Simulation summary

formula & symmetry & case & method & remark & calculated band gap [eV] & lab value \\
\hline
Ga$_{2}$Hf$_{2}$La & I4/mmm & - & HSEsol & - & 0.00 & - \\
Rh$_{3}$V$_{2}$Mg & P4/mmm & on the lattice of MgTi2Rh3 & DFT-HSE06 & - & 0.00 & - \\
SnHgAg$_{2}$S$_{2}$TeSe & Cm & - & DFT-HSE06 & - & 0.51 & - \\
Al$_{3}$CuPt$_{2}$ & P4/mmm & - & LAK & - & 0.00 & - \\
CoTe2 & Pa-3 & - & DFT-PBEsol & - & 0.00 & CoTe2 (Pnnm): band gap 0 eV (a metal, no gap) \\
CeNI & P4/nmm & - & r2SCAN+D3(BJ) & - & 1.37 & - \\
Rh$_{2}$ZrHf$_{3}$ & P4mm & - & HISS & - & 0.00 & - \\
HgCdS$_{2}$ & P3m1 & +2.4% biaxial strain in the (0001) plane, other dimensions held & DFT-PBEsol & doubtful: the gap is so narrow that the bands may be crossed or inverted & 0.09 & - \\
δ-Ni$_{2}$Al$_{3}$ & P-3m1 & -1% uniaxial strain along [11-20] & HISS & - & 0.00 & - \\
WVZr & P4/nmm & - & DFT-r2SCAN & - & 0.00 & - \\
In$_{5}$PAs$_{3}$Sb & Imm2 & - & DFT-HSE06 & - & 0.36 & - \\
PbSi3CGe3 & Pmm2 & - & DFT-HSE06 & doubtful & 0.48 & - \\
Ga$_{3}$In$_{2}$As$_{3}$P$_{2}$ & R3m & - & DFT-r2SCAN & - & 0.46 & - \\
ZrCuAg & I4mm & - & AM05 & - & 0.00 & - \\
Ta$_{3}$Ti$_{3}$C$_{2}$N$_{4}$ & P3m1 & on the lattice of Ti3V3C2N4 & DFT-r2SCAN & - & 0.00 & - \\
Ga$_{2}$InScN$_{4}$ & R-3m & -1.2% biaxial strain in the (0001) plane & DFT-HSE06 & - & 2.61 & - \\
Al$_{2}$AuLiS$_{4}$ & I-4 & - & DFT-r2SCAN & - & 2.40 & - \\
TiCaN$_{2}$ & Pmmn & - & TASK & - & 1.35 & - \\
Al$_{2}$In$_{2}$P$_{3}$Sb & Pmm2 & on the lattice of In2Al2P3As & DFT-HSE06 & - & 1.07 & - \\
monoclinic indium germanate & - & - & evGW0@r2SCAN & - & 4.40 & band gap 4.43 eV \\
MgLi$_{2}$GeSe$_{3}$S & P1 & - & TPSS & - & 2.26 & - \\
Cd$_{2}$InTlF$_{4}$Cl$_{2}$ & I4mm & at 2 GPa & GW (G₀W₀@HSE06) & - & 3.97 & - \\
GeSn$_{3}$O$_{8}$ & Pmmm & on the lattice of HfSn3O8 & PBE0 & - & 2.60 & - \\
SnNI & P4/nmm & - & r2SCAN+D3(BJ) & - & 0.00 & - \\